Simulation summary

* stibnite Sb2S3 [Pnma]: r²SCAN+rVV10 slope of Eg versus pressure -48.8 meV/GPa, calculated volumetric deformation potential of the energy gap 1.23 eV, bulk modulus B 25.1 GPa [measured: pressure slope of the gap = -70 meV/GPa, bulk modulus = 26.9 GPa (pressure-volume equation of state)]
* AgZrO(AsO4) [No. 15]: DFT-r2SCAN slope of Eg versus pressure -38.9 meV/GPa, calculated volumetric deformation potential of the energy gap 2.57 eV, calculated dE_g^dir/d ln V 2.57 eV, bulk modulus B 66.0 GPa
* AgCrP2Se6 [No. 5]: r²SCAN+rVV10 slope of Eg versus pressure -85.3 meV/GPa, calculated volumetric deformation potential of the energy gap 2.21 eV, calculated dE_g^dir/d ln V 1.19 eV, normalized volume derivative of the magnetic moment, (V/M)(dM/dV) 0.21, bulk modulus B 26.0 GPa
* GaPTeSe3 [No. 1]: r²SCAN+rVV10 slope of Eg versus pressure -151 meV/GPa, calculated volumetric deformation potential of the energy gap 3.33 eV, calculated dE_g^dir/d ln V 0.64 eV, bulk modulus B 22.1 GPa